{"compound": "zinc-blende GaP", "space_group": "F-43m", "measured": "volume 20.24 Å³/atom (diffraction)", "method": "GGA-PBE", "volume [Å³/atom]": 21.0}
{"compound": "MgZn4O5", "space_group": "R-3m", "system": "+2.25% shear strain between [0001] and [11-20]", "method": "GGA-PBE", "mean distance to the nearest neighbour [Å]": 2.137, "shortest distance from Zn to its first shell of neighbours [Å]": 2.144, "longest distance from Zn to its first shell of neighbours [Å]": 2.206}
{"compound": "rutile VO2", "space_group": "P42/mnm", "measured": "volume 9.77 Å³/atom (diffraction)", "method": "GGA-PBE", "volume [Å³/atom]": 10.0}
{"compound": "orthorhombic CrNiO₄", "space_group": "Cmcm", "system": "uniaxial strain ε = +1% along [100]", "method": "r²SCAN", "magnetic moment [μB/atom]": 0.33}
{"compound": "monoclinic AlGa₃O₆", "space_group": "Cm", "system": "under biaxial strain of -2.25% in the (010) plane", "method": "GGA-PBEsol", "longest distance from Al to its first shell of neighbours [Å]": 1.787, "strain normal to the (010) plane [%]": 1.429}
{"compound": "tetragonal HfO₄Ti", "space_group": "P4̄m2", "measured": "HfO4Ti (orthorhombic, Pbcn): optical gap 3.42 eV (film, as deposited, indirect allowed transition, XPS Hf:Ti 0.48:0.52, optical absorption)", "method": "GW (G₀W₀@LDA)", "calculated band gap [eV]": 4.00}
{"compound": "β-Li₃O₄P", "system": "external pressure of 3 GPa", "measured": "Li3O4P (Pnma) at ambient pressure: optical gap 8.16 eV (single crystal, 293 K, optical absorption edge at K = 100 cm-1)", "method": "GGA-PBE", "calculated smallest direct gap [eV]": 6.474}
{"compound": "Se₂Zr", "system": "two-dimensional crystal", "method": "LDA", "ionization potential [eV]": 5.65}
{"compound": "V2Se5", "space_group": "Pbam", "system": "at 3 GPa", "method": "r²SCAN", "remark": "doubtful: it includes the strain energy of another functional's geometry", "enthalpy relative to the I4/mmm structure [meV/atom]": -267.2}
{"compound": "cubic Al₂CuRh", "space_group": "Fm3̄m", "method": "GGA-PBE", "elastic constant C44 [GPa]": 95.41, "Poisson's ratio (Hill average)": 0.356}
{"compound": "L12 PdAu3", "space_group": "Pm-3m", "system": "+1.5% uniaxial strain along [001]", "method": "PET-OMat-S (machine-learned potential)", "volume [Å³/atom]": 17.2}
{"compound": "MoWS4", "system": "sheet, +6% biaxial strain in its plane", "method": "PET-MAD-S 1.6+D3(BJ) (machine-learned potential)", "lowest optical phonon at the zone centre (negative if imaginary) [cm⁻¹]": 130.6}
{"compound": "rhombohedral CHfNZr", "space_group": "R3m", "system": "under biaxial strain of -0.8% in the (0001) plane", "method": "GGA-PBEsol", "strain normal to the (0001) plane [%]": 0.503}
{"compound": "rhombohedral CLi₄SeTl₂", "space_group": "R3̄m", "method": "LAK", "density of states within about 0.2 eV of the Fermi level [states/eV per atom]": 0.222}
{"compound": "cubic AlGa₃N₄", "space_group": "P4̄3m", "system": "at the lattice parameters of Sc₃AlN₄", "method": "GGA-PBEsol", "mean distance to the nearest neighbour [Å]": 2.028, "mean distance from the Ga site to its 4 nearest neighbours [Å]": 2.064}
{"compound": "Cd2Co12Si7", "space_group": "P-6", "method": "GGA-PBE", "lattice constant a [Å]": 9.080, "lattice constant c [Å]": 3.611}
{"compound": "WC-type NW", "system": "uniaxial strain ε = -0.5% along [11̄00]", "method": "PET-OMat-S (machine-learned potential)", "energy relative to the unstrained cell [meV/atom]": 0.291, "uniaxial stress, positive in tension [GPa]": -2.181}
{"compound": "trigonal C₂GeSi₂Sn", "space_group": "P3m1", "method": "r²SCAN", "volume [Å³/atom]": 15.5}
{"compound": "tetragonal AuInO", "space_group": "P4₂22", "method": "MACE-MPA-0 (machine-learned potential)", "remark": "without LO-TO splitting", "highest zone-center phonon [cm-1]": 518}
{"compound": "Mo4SSe7", "space_group": "Pm", "system": "-1% uniaxial strain along [100]", "method": "rVV10", "hole mass (harmonic mean over directions) [m_e]": 0.993, "energy relative to the unstrained cell [meV/atom]": 1.022, "uniaxial stress, positive in tension [GPa]": -1.568}
{"compound": "tetragonal C₂Sr", "system": "under uniaxial strain of +3% in the [001] direction, other dimensions fixed", "measured": "unstrained C2Sr (I4/mmm): highest zone-centre phonon 1847 cm⁻¹ (powder, Raman)", "method": "GGA-PBE", "remark": "without LO-TO splitting", "highest zone-center phonon [cm-1]": 1840}
{"compound": "hcp Cu", "measured": "Cu (Fm-3m): volume 11.58 Å³/atom (diffraction)", "method": "GGA-PBE", "volume [Å³/atom]": 11.9}
{"compound": "orthorhombic BaO₂Pb", "space_group": "Pma2", "system": "uniaxial strain ε = +1% along [100]", "method": "rev-vdW-DF2", "lattice constant a [Å]": 5.294, "lattice constant b [Å]": 5.576, "lattice constant c [Å]": 5.439, "density [g/cm³]": 7.788, "mean distance to the nearest neighbour [Å]": 2.355, "shortest distance from O to its first shell of neighbours [Å]": 2.246}
{"compound": "monoclinic Co₁₀NiRh₅", "space_group": "Pm", "method": "GGA-PBEsol", "calculated band gap [eV]": 0.00}
{"compound": "monoclinic HfO2", "space_group": "P21/c", "system": "+3% biaxial strain in the (100) plane", "method": "GGA-PBE", "hole mass (harmonic mean over directions) [m_e]": 0.987, "energy relative to the unstrained cell [meV/atom]": 24.50, "mean in-plane stress, positive in tension [GPa]": 10.53}
{"compound": "Fe3Co2Pd2", "space_group": "R3m", "method": "LDA", "lattice constant a [Å]": 2.576, "lattice constant c [Å]": 42.86, "density [g/cm³]": 10.08, "mean distance to the nearest neighbour [Å]": 2.454, "shortest distance from Fe to its first shell of neighbours [Å]": 2.376, "longest distance from Fe to its first shell of neighbours [Å]": 2.620}
{"compound": "wurtzite ClCu", "system": "under biaxial strain of +1.5% in the (0001) plane", "measured": "unstrained ClCu (P63mc): volume 21.25 Å³/atom (diffraction)", "method": "LDA", "volume [Å³/atom]": 18.3}
{"compound": "2H-AsGa", "measured": "AsGa (F-43m): Knoop hardness 731 kgf/mm² (298 K), longitudinal speed of sound 5.24 km/s, transverse speed of sound 3.35 km/s (single crystal, 300 K, piezoelectrically active shear mode); AsGa (sphalerite, F-43m): Poisson's ratio 0.29", "method": "r²SCAN", "elastic constant C33 [GPa]": 165.5, "elastic constant C44 [GPa]": 38.03, "Poisson's ratio (Hill average)": 0.241, "Vickers hardness (empirical estimate) [GPa]": 7.019, "longitudinal speed of sound in a polycrystal [km/s]": 5.093, "transverse speed of sound in a polycrystal [km/s]": 2.977}
{"compound": "orthorhombic O₆Pb₂ScTa", "space_group": "Pmm2", "method": "MACE-MPA-0 (machine-learned potential)", "volume [Å³/atom]": 14.2}
{"compound": "K2GeO3", "space_group": "C2/c", "method": "rev-vdW-DF2", "remark": "doubtful", "hole mass (harmonic mean over directions) [m_e]": 3.624}
{"compound": "B-Ta2O5", "space_group": "C2/c", "system": "+1.5% biaxial strain in the (010) plane", "method": "PET-MAD-S 1.6 (machine-learned potential)", "energy relative to the unstrained cell [meV/atom]": 4.287, "mean in-plane stress, positive in tension [GPa]": 3.797}
{"compound": "monoclinic AsSb", "space_group": "P2₁/m", "measured": "AsSb (R3m): band gap 0 eV (metallic, no gap)", "method": "GGA-PBE", "calculated band gap [eV]": 0.00}